Simulation summary

compound  symmetry  system  method  remark  result  experiment
cubic iridium monosilicide  P2₁3, no. 198  under uniaxial strain of +1% in the [001] direction  DFT-LDA  -  volume 13.1 A^3/atom  unstrained IrSi (Pnma): volume 13.99 Å³/atom (diffraction)
triclinic CuH₄CoO₄  P1̄, no. 2  under uniaxial strain of +1.6% in the [100] direction, other dimensions fixed  rVV10  -  magnetic moment 0.40 μB/atom  -
tetragonal PtPdAu₆  P4/mmm, no. 123  biaxial ε∥ = +2.4%, (001) plane  WC  -  calculated VBM–CBM gap 0.00 eV  -
WMoS3Se  -  sheet, -0.8% uniaxial strain in its plane, at right angles to a shortest lattice vector  GFN1-xTB (tight binding)  doubtful  hole effective mass mh* harmonically averaged over directions 1.577 mₑ  -
TiSnS₄  -  2D form, -1.5% uniaxial strain along the shortest lattice vector  GGA-PBE  -  length of lattice vector a 3.496 Å; b-axis lattice constant 6.326 Å; nearest-neighbor distance averaged over all atoms 2.480 Å; thickness between the outermost atoms 2.921 Å; shortest Ti–neighbor distance in the first coordination shell 2.445 Å; maximum first-shell Ti–neighbour separation r_max 2.500 Å  -
C15 ZrFe₂  Fd3̄m, no. 227  -  GGA-PBE  doubtful: it includes the strain energy of another functional's geometry  ΔHf -0.26 eV/atom  formation enthalpy -75 kJ/mol (give or take 0.021, at 298 K, from a review of thermodynamic studies)
LiCaP  P-62m  -1% biaxial strain in the (0001) plane  GGA-PBEsol  -  calculated min. direct gap 1.258 eV  -
monoclinic Pt₃Ga₂Sb₂  C2/m, no. 12  -  DFT-LDA  -  electronic density of states near the Fermi level (within about 0.2 eV) 0.366 states/eV per atom  -
Ga2TeSe  P-6m2  -2.4% uniaxial strain along [11-20], other dimensions held  SevenNet-0+D3(BJ) (machine-learned potential)  -  ΔE vs. the undeformed cell 3.091 meV per atom; uniaxial normal stress (compression negative) -1.564 GPa  -
orthorhombic W₂MoSi₆  C222, no. 21  under uniaxial strain of +0.75% in the [100] direction  GGA-PBEsol  -  ΔE vs. the undeformed cell 0.899 meV per atom; uniaxial normal stress (compression negative) 2.930 GPa  -
titanium diselenide  -  2D form, isotropic in-plane strain of +1.5%  GFN1-xTB (tight binding)  without LO-TO splitting  highest Γ-point phonon frequency 226 cm⁻¹  -
Hf₂S₃Se  -  2D form, uniaxial strain εyy = +0.75%, y in-plane and ⊥ shortest lattice vector  HSE06@PBE  -  calculated VBM–CBM gap 1.82 eV  -
VSe  Cmcm  -  optB86b-vdW+U  -  calculated VBM–CBM gap 2.07 eV  -
trigonal CdZn₅S₆  P3m1, no. 156  under 1.5 GPa pressure  PET-OMAD-S (machine-learned potential)  -  volume 19.7 A^3/atom  -
tetragonal NaAlS₂  I4₁/amd, no. 141  -  DFT-LDA  -  lowest optical-branch frequency at the BZ center (negative for an imaginary mode) -172.4 cm⁻¹  -
orthorhombic In₃NPAs  Imm2, no. 44  -  GGA-PBEsol  -  calculated VBM–CBM gap 0.00 eV  -
hexagonal Co₄InGe  P6̄m2, no. 187  -  r²SCAN  -  electronic density of states near the Fermi level (within about 0.2 eV) 0.981 states/eV per atom; spin polarisation of the electronic states near the Fermi level -72.19 %; highest spin moment of any atom 1.906 Bohr magnetons  -
trigonal MgCdHgSe₃  P3m1, no. 156  +1.6% biaxial strain parallel to (112̄0), zero out-of-plane strain  HSE06@PBE  -  calculated min. direct gap 0.933 eV  -
tetragonal dimanganese antimonide  P4/nmm, no. 129  FM  r²SCAN  -  magnetic moment 2.19 μB/atom  Mn2Sb (P4/nmm): saturation moment per atom 0.633 μB
tetragonal Fe₇PtPd₆  P4/mmm, no. 123  -  MS2  -  magnetic moment 1.68 μB/atom  -
tetragonal CaPbTi₂S₆  P4/mmm, no. 123  -  PW91  doubtful: it includes the strain energy of another functional's geometry  ΔHf -1.19 eV/atom  -
Ge2C3  R3m  -  vdW-DF  doubtful: it includes the strain energy of another functional's geometry  ΔHf 0.85 eV/atom  -
monoclinic GeSi₂  C2/m, no. 12  under uniaxial strain of +1.5% in the [100] direction  GFN1-xTB (tight binding)  -  ΔE vs. the undeformed cell 1.614 meV per atom; uniaxial normal stress (compression negative) 1.502 GPa  -
CuPt-ordered In2SbAs  R3m  -  PET-MAD-S 1.6 (machine-learned potential)  -  volume 31.6 A^3/atom  -
tetragonal Pb₄SnS₃Te₂  I4mm, no. 107  under uniaxial strain of +2% in the [110] direction, other dimensions fixed  PET-MAD-S 1.6 (machine-learned potential)  -  ΔE vs. the undeformed cell 3.674 meV per atom; uniaxial normal stress (compression negative) 1.923 GPa  -
cassiterite (tin dioxide)  -  under 4 GPa pressure  GGA-PBEsol  -  hole effective mass mh* harmonically averaged over directions 1.352 mₑ  -
trigonal InGa₃Se₃S  P3m1, no. 156  under uniaxial strain of +0.5% in the [0001] direction  r2SCAN+rVV10  -  volume 25.1 A^3/atom  -
cubic La₅Ni₃In₂  I2₁3, no. 199  -  GGA-PBE  -  volume 25.8 A^3/atom  -
rhombohedral indium oxide  R3m, no. 160  -  HSE  -  calculated min. direct gap 2.475 eV  In2O3 (cubic bixbyite, Ia-3): band gap 2.7 eV (single crystal, photoemission)
monoclinic IrCo₃Si₄  Pm, no. 6  -  GGA-PBE  -  density ρ 8.096 g/cm3; nearest-neighbor distance averaged over all atoms 2.304 Å; length of lattice vector a 5.391 Å; b-axis lattice constant 2.992 Å; c-axis lattice parameter 6.121 Å; lattice parameter β (conventional cell) 90.55 °  -
monoclinic YLuSi₂O₇  C2, no. 5  under uniaxial strain of -1.6% in the [001] direction  r²SCAN  -  average electron effective mass 0.52 mₑ  -
pyrochlore lead pyrotantalate  Fd3̄m, no. 227  -  GGA-PBE  -  volume 14.4 A^3/atom  -